Simulation summary

r2SCAN+U run on Ni2SiO4 spinel finished: volume per atom = 9 Å³/atom; vs expt.: volume = 9.30 Å³/atom (296 K, diffraction)
r²SCAN run on Na3Li2Fe3Zr2Ti2O15 in #150 finished: elastic shear modulus = 44 GPa, modulus of elasticity in tension = 116 GPa
r2SCAN+rVV10, quasi-harmonic to first order run on Ba2Ta4Se3S5 in #6 finished: mean linear thermal expansion coefficient at room temperature from r2SCAN = 7.3 ppm/°C, mean linear CTE (300–1000 K, r2SCAN) = 7.8 ppm/°C, average Grüneisen parameter at room temperature (r2SCAN) = 1.04, (∂P/∂T)_V at room temperature (r2SCAN) = 1.71 MPa/K
r²SCAN run on LaF in #131 finished: volume per atom = 24 Å³/atom
r²SCAN run on FeNb11O12 in I4/mmm finished: magnetic moment = 0.0 μ_B/atom
r²SCAN run on BaZnSb2Te5 in #63, (011) slab finished: ionisation energy = 4.6 eV
r²SCAN run on TcO3 in P6/mmm finished: volume per atom = 14 Å³/atom
r2SCAN+U run on Ge3MoO6 in P-1 finished: maximum magnetic moment on an individual atom = 1.65 μB, magnetisation μ0M = 0.00 T
r²SCAN run on La6VN in #129 finished: maximum magnetic moment on an individual atom = 0.59 μB, magnetisation μ0M = 0.00 T, magnitude of the spin polarization at the Fermi level = 0.00 %
HSE06 run on MnAl(AsO4)2 in #18 finished: calculated minimum direct energy gap = 3.41 eV, ρ_calc = 3.13 g/cm³, E_compound − E_competing phases = 58 meV/atom
r2SCAN+rVV10 run on Hg3BeS4 in #186 finished: ρ_calc = 6.93 g/cm³, E_compound − E_competing phases = 59 meV/atom, cohesive energy (E_coh) = 2.73 eV/atom
r2SCAN+U+rVV10 run on FeRhO2(SO4) in #6 (remark: the magnetic order is undecided) finished: magnetic moment = 0.0 μ_B/atom